Computed values

r²SCAN predicts that O8Ti2VZr (space group #8) has a largest on-site spin moment of 0.989 μ_B.
LAK gives MoSi8TiZr2 (space group #38) (remark: doubtful: it includes the strain energy of another functional's geometry) a formation energy from the elements of -0.4 eV atom⁻¹.
When SrTiO3 (Pm-3m) is measured, the smallest direct gap is 3.75 eV (cubic perovskite, Γ-Γ). HSEsol gives tausonite (strontium titanium trioxide) a calculated smallest valence-to-conduction band gap at the same k-point of 3.579 eV.
PBE predicts that ordered PtGe0.375Si0.625 (space group #6) has a density of states N(E) averaged over approximately EF ± 0.4 eV of 0.286 states/eV per atom.
PET-MAD-S 1.6 (machine-learned potential) gives an ultrathin sheet of zirconium disulphide (-1.5% uniaxial strain along the shortest lattice vector) an energy difference ΔE with respect to the unstrained lattice of 2.168 meV/atom and a σ2D (uniaxial, tensile positive) of -1.156 N/m.
rev-vdW-DF2 predicts that MoRu (space group P-6m2) has a density of states N(E) averaged over approximately EF ± 0.2 eV of 0.894 states/eV per atom and a Fermi velocity averaged over the Fermi surface of 5.181 10⁵ m/s.
PET-OMat-S (machine-learned potential) predicts that YReFe2Si2 (space group Cmmm) (remark: without LO-TO splitting) has an ω_max(Γ) of 448 cm^-1.
PBE gives HfTi3O8 (space group Cm) (+2.4% biaxial strain in the (001) plane) an average electron effective mass of 0.76 m0.
PBEsol predicts that CoNi4Si10 (space group I4/m) (-1% biaxial strain in the (001) plane) has a cell volume per atom of 13 Å³ per atom.
PBE gives CaHoPd2 (space group Fm-3m) (+3% biaxial strain in the (001) plane, other dimensions held) (remark: not the ground state) a Fermi velocity averaged over the Fermi surface of 0.375 10⁵ m/s, a DOS spin polarization near EF of -95.60 % and a largest on-site spin moment of 3.580 μ_B.
PET-OMat-S (machine-learned potential) predicts that As2GaIn2P (space group #44) has a G_Hill of 30.21 GPa and a Young's modulus (Voigt–Reuss–Hill average) of 76.56 GPa.
WC predicts that CaFeNbO6Sr (space group #216) has a density of states N(E) averaged over approximately EF ± 0.2 eV of 0.408 states/eV per atom, a DOS spin polarization near EF of -98.76 % and a largest on-site spin moment of 0.956 μ_B.
PBEsol predicts that CdO7Si2Sn (space group #5) has a formation energy from the elements of -2.3 eV atom⁻¹.
r²SCAN gives ordered Ga0.5Al0.5N (space group #156) (P3m1 ordered phase, 50% dissimilar pairs) (remark: doubtful: it includes the strain energy of another functional's geometry) a total energy with respect to the P3m1 configuration with 25% unlike-atom pairs of -0.303 meV/atom.
PBE gives S3SeTaW (space group #156) ((0001) plane strained biaxially by -0.5%) a density of states N(E) averaged over approximately EF ± 0.2 eV of 0.405 states/eV per atom.
PBEsol gives Co4Fe (space group #139) a unit cell dimension a of 2.452 angstrom, a c-axis lattice parameter of 17.54 angstrom, a crystallographic density Dx of 9.182 g/cc, an average nearest-neighbour interatomic distance of 2.425 angstrom, a minimum distance from Co to its nearest neighbors of 2.419 angstrom and a longest center-to-vertex distance in the Co coordination polyhedron of 2.511 angstrom.
r²SCAN predicts that ordered GaTe0.5S0.5 (space group #166) has a cell volume per atom of 21 Å³ per atom.
In experiments on V (Im-3m), the C44 is 43 GPa (bcc), the Poisson's ratio is 0.36 (bcc), the longitudinal speed of sound is 6.078 km/s (cubic, 0 K), the transverse speed of sound is 2.79 km/s (by ultrasonic measurement, on a polycrystal) and the Debye temperature is 390 K (bcc, 298 K, calorimetric). r²SCAN predicts that V (space group Im-3m) has an elastic modulus C44 of 12.61 GPa, a ν (Hill average) of 0.437, a longitudinal wave velocity of the polycrystalline aggregate of 5.958 km s⁻¹, a transverse wave speed cT in a polycrystalline solid of 1.999 km s⁻¹ and a θD from elastic constants of 285.8 K.
PBE predicts that AuCr6Ge4 (space group #166) has a total magnetic moment per atom of 0.0 μB/atom.
r2SCAN+rVV10 gives a sheet of HfSe2 an E_vac − E_CBM of 5.0 eV.
When Sb2Se3 (Pnma) is measured, the volume is 26.92 Å³/atom (diffraction). PBE+D3 predicts that diantimony triselenide (space group #12) has a cell volume per atom of 28 Å³ per atom.
PBE predicts that In2GaAlO6 (space group R3) has a unit cell dimension a of 5.265 angstrom, a c-axis lattice parameter of 13.80 angstrom, a crystallographic density Dx of 6.353 g/cc, an average nearest-neighbour interatomic distance of 1.976 angstrom, a minimum distance from O to its nearest neighbors of 1.906 angstrom and a longest center-to-vertex distance in the O coordination polyhedron of 2.290 angstrom.
PBEsol predicts that hexagonal lutetium sesquioxide ((0001) plane strained biaxially by +0.75%) has a strain component in the direction normal to (0001) of -0.832 %.
MACE-MPA-0 (machine-learned potential) gives Hf2CGe (space group Imm2) a cell volume per atom of 15 Å³ per atom.
PBEsol predicts that CMoW (space group #119) (uniaxially strained by -0.8% along [110]) has an average Poisson strain of 0.229 %.
PBEsol gives Ta3VO10 (space group Pm) (+0.8% biaxial strain in the (001) plane) an orientationally averaged effective hole mass (harmonic average) of 2.245 m0.
PBE predicts that Al2Ga3N6Sc (space group #156) has a cell volume per atom of 12 Å³ per atom.
Measurements on unstrained SiC (4H, P63mc) find a band gap of 3.2 eV (indirect). GW (G₀W₀@PBE) gives 4H-carborundum ((0001) plane strained biaxially by -0.75%) a calculated Eg of 3.0 eV.
In experiments on unstrained Ta3N5 (Ti3O5 type, C2/m), the density is 10.04 g/cm³ (calculated from lattice constants, electron diffraction). r²SCAN predicts that tritantalum pentanitride (space group #44) ((001) plane strained biaxially by +3%) has a unit cell dimension a of 3.531 angstrom, a unit-cell edge length b of 10.95 angstrom, a c-axis lattice parameter of 5.000 angstrom, a crystallographic density Dx of 10.53 g/cc, an average nearest-neighbour interatomic distance of 2.025 angstrom and a minimum distance from N to its nearest neighbors of 1.995 angstrom.
As measured, unstrained ThO2 (Fm-3m) has a static permittivity of 18.9 (298 K). r²SCAN gives ThO2 (space group Fm-3m) (+2% biaxial strain in the (001) plane) a static k value of 23.
PBEsol gives NbO8Rb3 (space group #121) a frequency of the lowest Γ-point optical mode (negative values denote imaginary frequencies) of 33.04 cm^-1, an average ε∞ of 2.842, a direction-averaged n(0) of 1.686 and a birefringence (ne − no) of -0.006.
PBE gives ordered Sc0.75In0.25N (space group #221) (-2.4% biaxial strain in (001), no Poisson relaxation) a calculated Eg of 0.3 eV.